At the HSE06 level, the (001) Sc3SeS2 surface (Immm, #71) (16.7 Å thin film) (remark: doubtful: it includes the strain energy of another functional's geometry) shows a surface energy of 1.2 J/m².

At the rVV10 level, the point defect Cl(Se) (site 1 of 5) in TaW3Se5Te3 (P3m1, #156) (site fraction 1/15) shows a density of states within about 0.4 eV of the Fermi level of 0.373 states/eV per atom.

At the SG4 level, Sc3RhPd2Ga3 (P-62m, #189) shows a density of states within about 0.4 eV of the Fermi level of 0.645 states/eV per atom.

At the r2SCAN level, rhombohedral LaGaO3 (R-3c) shows a volume of 12 Å³ per atom. In the lab, it shows a volume of 11.91 Å³/atom (diffraction).